When PbSi4C5 (space group I-4, #82) is calculated with HSE06@PBE, the calculated Eg (direct) is 3.221 eV.

We ran hybrid DFT (HSE06) on indium gallium aluminum arsenide (In2GaAlAs4) (space group Pmm2, #25) and found that its calculated Eg (direct) is 0.834 eV.

When lead diselenite (PbSe2O5) (space group P21/c, #14) (uniaxial strain ∥ [010]: -1%) is calculated with HSE06@PBE, the calculated Eg (direct) is 4.542 eV.

When ordered GaP0.5Sb0.5 (space group P-4m2, #115) (under biaxial strain of +0.5% in the (001) plane) is calculated with PBE+D4 (remark: doubtful: the gap is so narrow that the bands may be crossed or inverted), the calculated Eg (direct) is 0.144 eV.

When hexagonal lithium peroxide (space group P63/mmc, #194) (+1.6% uniaxial deformation along [11-20], cell otherwise fixed) is calculated with HSE06@PBE, the calculated Eg (direct) is 4.240 eV. Measurements on unstrained LiO (P63/mmc) find an optical gap of 3.0 eV (powder, 295 K, UV/Vis diffuse reflectance).

When an atomically thin sheet of magnesium tin oxide (MgSn2O3) (ε = +4% along the shortest lattice translation, zero transverse strain) is calculated with HSE06@PBE, the calculated Eg (direct) is 3.297 eV.

We ran rev-vdW-DF2 on PbGeSSe (space group Pm, #6) (biaxially strained by +2.4% in the (001) plane, cell otherwise fixed) and found that its calculated Eg (direct) is 0.790 eV.

We ran DFT (PBE) on silver niobium oxide (Ag3NbO4) (space group C2/c, #15) and found that its calculated Eg (direct) is 1.446 eV.

When rutile ZnF2 (space group P42/mnm) (at 2.5 GPa) is calculated with hybrid DFT (HSE06), the calculated Eg (direct) is 6.094 eV. Experimentally, ZnF2 (P42/mnm) at ambient pressure has a band gap of 7.0 eV.

When zinc-blende beryllium oxide is calculated with GW (G₀W₀@PBE), the calculated Eg (direct) is 10.16 eV. Experiment gives BeO (wurtzite, P63mc) a band gap of 10.6 eV.

We ran DFT (PBEsol) on sodium niobate (NaNbO3) (space group Amm2, #38) (uniaxial strain ∥ [010]: -1%) and found that its calculated Eg (direct) is 2.928 eV. As measured, unstrained NaNbO3 (Pbcm) has a smallest direct gap of 4.45 eV (295 K, spectroscopic ellipsometry).

When ordered Hg0.5Zn0.5Se (space group P3m1, #156) (uniaxial strain ∥ [0001]: +1%) is calculated with MS2 (remark: doubtful: the gap is so narrow that the bands may be crossed or inverted), the calculated Eg (direct) is 0.083 eV.

We ran DFT (PBE) on SnSi3O8 (space group C2/m) and found that its calculated Eg (direct) is 3.213 eV.

We ran DFT (PBE) on InBAlN3 (space group P21, #4) (uniaxial strain ∥ [010]: -3.6%) and found that its calculated Eg (direct) is 2.552 eV.

We ran WC on CsCl-type thallium bromide (space group Pm-3m, #221) and found that its calculated Eg (direct) is 1.567 eV. Experiment gives TlBr (Pm-3m) a smallest direct gap of 3.05 eV (optical).

When delafossite silver indium oxide (space group R-3m, #166) is calculated with DFT (PBEsol), the calculated Eg (direct) is 0.999 eV. Experiment gives it a smallest direct gap of 3.0 eV (3-layer polytype, powder, diffuse reflectance).

We ran HSE06@PBE on a sheet of Sn2SSe and found that its calculated Eg (direct) is 1.463 eV.

When an atomically thin sheet of ordered W0.5Mo0.5Se2 (+1.5% in-plane biaxial strain) is calculated with HSE06@PBE, the calculated Eg (direct) is 1.994 eV.

When rutile-type zirconia is calculated with PBE0@PBE, the calculated Eg (direct) is 6.381 eV. Measurements on ZrO2 (monoclinic, P21/c) find a smallest direct gap of 5.3 eV (electron energy loss spectroscopy).

We ran PBE0 on ordered MoSe1.5Te0.5 (space group P3m1, #156) (under biaxial strain of -2% in the (0001) plane) and found that its calculated Eg (direct) is 2.385 eV. Measurements on MoSe1.5Te0.5 (alloy, P63/mmc) find an optical gap of 1.42 eV (1 layer, photoluminescence peak).

When W3MoSe4Te4 (space group Pm, #6) is calculated with HSE06@PBE, the calculated Eg (direct) is 1.367 eV.

When an atomically thin sheet of antimony telluride (Sb2Te3) (uniaxially strained by +1.6% along a shortest lattice vector) is calculated with HSE06@PBE, the calculated Eg (direct) is 1.126 eV.

When VCoSi (space group F-43m) is calculated with GW (G₀W₀@PBE), the calculated Eg (direct) is 1.655 eV.

When Ga2AlP2Sb (space group I-4m2, #119) is calculated with PBE+D3, the calculated Eg (direct) is 0.453 eV.